DFT results

Sc2S2Se [R-3m, #166] by rev-vdW-DF2 → atomic volume 22 A^3/atom
NbPd2Al [P4/mmm] by DFT-HSE06 → atomic volume 15 A^3/atom
Ti2Ag [I4/mmm] by vdW-DF3-opt1 → atomic volume 17 A^3/atom
Ba3Sr5Mg [Imm2, #44], (010) biaxial strain, ε = +0.75% by PET-OMat-S (machine-learned potential) → atomic volume 53 A^3/atom
KBa2O6I [R-3] by DFT-HSE06 → atomic volume 16 A^3/atom
FeCo2Zn3 [Cmmm] by PET-OMat-S (machine-learned potential) → atomic volume 12 A^3/atom
SnH4 [I-43m] by HSE06+D3 (remark: doubtful: two programs disagree under rev-vdW-DF2) → atomic volume 18 A^3/atom
MnFe2Pt2Ni5 [P4/mmm, #123] by DFT-PBEsol → atomic volume 12 A^3/atom
C10H7N3 [P-1] by rVV10 (remark: doubtful: the cell isn't fully relaxed) → atomic volume 10 A^3/atom [experiment: volume = 10.36 Å³/atom (114 K, diffraction)]
U2Ru2Ga [P4/mbm, #127] by PET-OMat-S (machine-learned potential) → atomic volume 19 A^3/atom
WSiC2 [R3m, #160] by DFT-PBEsol → atomic volume 12 A^3/atom
ZnTl3AsSe4 [P1] by DFT-r2SCAN → atomic volume 29 A^3/atom